Calculated properties

K2TaNbO6 (P4/mmm); GW (G0W0 from PBE); calculated energy band gap: 2.70 eV [lab value: KTa0.5Nb0.5O3 (alloy): band gap 3.6 eV]
Au2CuSn (C2/m), at 0.5 GPa; PBEsol; mean atomic volume: 17.4 Å3/atom
InGe2SbS5, free-standing 2D crystal, in-plane strain: +3.6%, biaxial; HSE06@PBE; calculated energy band gap: 1.10 eV
cubic perovskite strontium tin oxide, under uniaxial strain of -2% in the [111] direction; PBEsol; strain energy: 3.652 meV atom⁻¹; uniaxial stress (tension positive): -4.386 GPa
ZrPd4AuZn2 (R-3m); PBE; lattice parameter a: 4.508 Å; unit-cell parameter c: 22.10 Å; density: 10.82 g/cm^3; mean nearest-neighbour distance: 2.717 Å; shortest Zr–neighbor distance in the first coordination shell: 2.669 Å; maximum distance from Zr to its first-shell neighbors: 2.756 Å
NbWS4 (P-3m1), -2.25% (0001) biaxial strain; PBE+D3(BJ); ε_zz (z normal to the (0001) plane): 0.671 %
Zr2Se3S (Cm), -0.5% biaxial strain in the (100) plane; PBE+D3(BJ); strain energy: 0.670 meV atom⁻¹; mean in-plane stress σ_∥ (positive = tensile): -0.708 GPa
EuBi3 (P4/mmm); PBEsol; compression modulus: 53 GPa
monoclinic zirconium(IV) oxide (P2_1/c); PBE; m_e*: 1.41 m_e
silicon diphosphate (P6_3/m); PBE; mean atomic volume: 12.0 Å3/atom [lab value: SiP2O7 (P21/c): volume 10.88 Å³/atom (diffraction)]
gallium monophosphide (R-3m), +0.75% (0001) biaxial strain; GW (G0W0 from PBE); calculated energy band gap: 1.36 eV [lab value: unstrained GaP (phase not stated): band gap 2.24 eV (indirect, fundamental absorption edge)]
Sc2InN3 (P-3m1), +1% biaxial strain in the (10-10) plane; r²SCAN (remark: doubtful); m_e*: 0.57 m_e
TaReS4 (P-6m2); optB88-vdW; calculated energy band gap: 0.00 eV
ordered Ti2In0.5Al0.5C (P-6m2), -1.5% (0001) biaxial strain; PBEsol; lattice parameter a: 3.029 Å; unit-cell parameter c: 13.93 Å; density: 5.362 g/cm^3; mean nearest-neighbour distance: 2.293 Å; shortest C–neighbor distance in the first coordination shell: 2.076 Å; maximum distance from C to its first-shell neighbors: 2.091 Å
Fe2CoNi (P2/m); r²SCAN (remark: doubtful: it includes the strain energy of another functional's geometry); heat of formation: 0.02 eV/atom
MgTiSc2 (Pmm2), at 8 GPa; rSCAN; density of states within about 0.2 eV of the Fermi energy: 1.316 states/eV per atom
RuPd (Pm-3m); PBE; calculated energy band gap: 0.00 eV
ordered CuAl0.5Ga0.5O2 (P-3m1); PBE; compression modulus: 159 GPa
disilicon dinitride oxide (Cmc2_1); PBE; Debye characteristic temperature from elastic data: 838.7 K
cubic hafnium(IV) oxide; HSE06@PBE; calculated energy band gap: 5.50 eV [lab value: HfO2 (phase not stated): band gap 5.5 eV (approximate)]
CoNiSi4 (P4/mmm); PBE; mean atomic volume: 13.0 Å3/atom
Sc2SiGeO7 (Cm); MACE-MPA-0+D3(BJ) (machine-learned potential); lowest zone-center optical phonon frequency (negative if imaginary): 92.01 cm^-1
marcasite-type RuSb2 (Pnnm), +2% biaxial strain in the (001) plane, other dimensions held; rev-vdW-DF2 (remark: without LO-TO splitting); highest optical phonon frequency at Γ: 211 cm^-1
LaYHf2O7 (Imma), -0.5% (100) biaxial strain; PBEsol (remark: doubtful); harmonic average of the effective mass of holes over crystal directions: 0.750 m_e
Si2GeSn (R3m), +0.8% uniaxial strain along [1-100]; rSCAN (remark: doubtful: the gap is so narrow that the bands may be crossed or inverted); calculated energy band gap: 0.04 eV
ordered InGa0.5Al0.5Se3 (P-6m2); MACE-MPA-0 (machine-learned potential) (remark: without LO-TO splitting); highest optical phonon frequency at Γ: 311 cm^-1
ordered CoGe0.25Si0.75 (R3); PBEsol; mean atomic volume: 11.0 Å3/atom
WReS2Te2 (P-6m2); PBE+D3(BJ); heat of formation: -0.33 eV/atom
ordered Hg0.5Zn0.5S (P3m1); LDA; mean atomic volume: 21.3 Å3/atom
NiAg2 (I4/mmm); PBEsol (remark: doubtful); density of states within about 0.2 eV of the Fermi energy: 0.664 states/eV per atom
HfNb2CN2 (Imm2), under uniaxial strain of +1.2% in the [010] direction; PET-MAD-S 1.6 (machine-learned potential); strain energy: 2.518 meV atom⁻¹; uniaxial stress (tension positive): 5.928 GPa
HfZr3O8 (Amm2); PBEsol (remark: doubtful); harmonic average of the effective mass of holes over crystal directions: 1.619 m_e